Computed values

Task: estimate the PBEsol result for TiSe2 (I4_1/amd, No. 141).
Answer: volume 21.3 Å³ per atom
Measurements on TiSe2 (P-3m1) find a volume of 21.80 Å³/atom (diffraction).